How well do first-principles methods describe La9Sb5O5 (P4/n)?

Volume. Calculations give 26.75 Å³/atom with r2SCAN+rVV10. Experiment gives 26.66 Å³/atom (diffraction).